First-principles data

| Formula | Symmetry | System | Method | Remark | Result | lab value |
|---|---|---|---|---|---|---|
| rhombohedral InGaAl5N7 | R3m | - | r²SCAN+SOC | - | hole conductivity effective mass (directional harmonic mean) 0.776 m₀ | - |
| orthorhombic GaBiO4 | Cmmm | - | WC | without LO-TO splitting | highest optical phonon frequency at Γ 664 cm^-1 | - |
| tetragonal AuCu2Mg | I-4m2 | - | r²SCAN | - | formation enthalpy -0.21 eV/atom | - |
| monoclinic AgCdGaTe2Se | Cc | - | r²SCAN | - | calculated E_g (direct) 0.506 eV | - |
| cubic Hf3GaC | Pm-3m | - | GGA-PBEsol | - | lowest optical-branch frequency at the BZ center (negative for an imaginary mode) 112.7 cm^-1 | - |
| orthorhombic Zr6FeCd5 | Immm | - | r²SCAN+SOC | - | mean atomic volume 20.6 A^3/atom | - |
| orthorhombic CdTiO3 | Pnma | uniaxial ε_[001] = +1.6%, ε_⊥ = 0 | EV93 | - | calculated E_g (direct) 2.319 eV | unstrained CdTiO3 (Pnma): band gap 2.8 eV (powder, diffuse reflectance) |
| hexagonal YTlSeTe | P-6m2 | - | r²SCAN | - | incompressibility 38 GPa | - |
| orthorhombic CN | Pnnm | pressurized to 8 GPa | HSE12s | - | mean atomic volume 5.9 A^3/atom | - |
| monoclinic ZrSn2S4Se2 | C2/m | - | r²SCAN0 | - | calculated E_g (direct) 2.270 eV | - |
| V3GaC | Cmcm | - | PET-MAD-S 1.6 (machine-learned potential) | - | mean atomic volume 12.0 A^3/atom | - |
| cubic Ag4SnBi | F-43m | - | LDA | - | D(E) averaged from about 0.2 eV below to about 0.2 eV above E_F 0.377 states/eV per atom | - |
| monoclinic NaTaI6 | C2/m | +2% biaxial strain in (010), no Poisson relaxation | rev-vdW-DF2 | - | ΔE vs. the undeformed cell 2.692 meV/atom; mean biaxial stress (tension positive) 0.557 GPa | - |
| BiGaO2S | P4mm | - | HSE | - | mean atomic volume 16.1 A^3/atom | - |
| triclinic C20H14N4 | P-1 | pressurized to 3 GPa | r²SCAN+D3(BJ) | - | mean atomic volume 8.3 A^3/atom | - |
| rhombohedral MoMn3Te8 | R-3m | - | HSE | - | net magnetization 0.95 μ_B/atom | - |
| rhombohedral Cu3In2Sn3 | R-3m | keeping the Ag3In2Sn3 lattice | HISS | doubtful: it relaxed to a cell whose proportions differ from the given one's by over 8% | calculated bandgap energy 0.00 eV | - |
| tetragonal MgHg2Be2Te5 | I-4m2 | - | PET-OMat-S (machine-learned potential) | - | formation enthalpy -0.33 eV/atom | - |
| FeGe2F6 | P-1 | -3% biaxial strain in the (001) plane, other dimensions held | r²SCAN+rVV10 | - | mean NN distance 1.884 Å; minimum first-shell coordination distance d_min of Fe 2.004 Å; longest Fe bond length in the first coordination shell 2.075 Å | - |
| rhombohedral TaNb2WC4 | R3m | R3m atomic arrangement with 20% mixed pairs | r²SCAN+D3(BJ) | - | mean atomic volume 10.9 A^3/atom | - |
| Sc2Ru6C | Fm-3m | - | PET-MAD-S 1.6 (machine-learned potential) | without LO-TO splitting | highest optical phonon frequency at Γ 573 cm^-1 | - |
| triclinic Fe3As2O8 | P-1 | biaxial ε_∥ = +1%, (001) plane | r²SCAN+rVV10 | - | net magnetization 0.92 μ_B/atom | - |
| hexagonal MgNi6As4 | P-6m2 | - | LDA | - | D(E) averaged from about 0.4 eV below to about 0.4 eV above E_F 0.566 states/eV per atom | - |
| monoclinic VMoGe3As | Cm | - | MACE-MPA-0 (machine-learned potential) | without LO-TO splitting | highest optical phonon frequency at Γ 227 cm^-1 | - |